Calculated properties

formula  symmetry  method  volume per atom [A^3/atom]  lab value
SnTe  P213  r2SCAN+rVV10  32.8  SnTe (Fm-3m): volume = 31.11 Å³/atom (diffraction)
MgZnBe3Se3S2  Cmc21  r2SCAN+rVV10  18.5  -